First-principles data

With HSE06@PBE, we obtain for ordered Mg₀.₅Zn₀.₅O (Pmc2₁) a calculated lowest direct band-gap energy E_dir of 3.862 eV. In the lab, Mg0.5Zn0.5O (alloy, P63mc) shows a band gap of 4.5 eV (film). Calculations on BiCu₄As₃S₄ (Pm) with PBEsol yield a formation enthalpy of -0.2 eV/atom. Calculations on AlGaB₃N₅ (R3m) with PBEsol yield a formation enthalpy of -0.9 eV/atom. With PBEsol, we obtain for CoNiGeSi (Pmc21) a cell volume per atom of 12 Å3/atom. With PBE, we obtain for the (110) surface of GeNiSi (F-43m) (3.9 Å film) a surface energy of 1.0 J m-2. With r2SCAN+rVV10, we obtain for a neutral missing nitrogen atom in Zr₃CN₂ (P-3m1) (24-site supercell) an electronic DOS in a window of about ±0.4 eV centered on the Fermi energy of 0.294 states/eV per atom. Calculations on W₂HfGeO₈ (Immm) with PBEsol yield a cell volume per atom of 11 Å3/atom. With PBEsol, we obtain for the (010) NiCoFe surface (Imm2) (3.5 Å thin film) a mean nearest-neighbour distance of 2.381 Å, a slab thickness between the outermost nuclei of 1.658 Å and a minimum nearest-neighbour distance of 2.377 Å.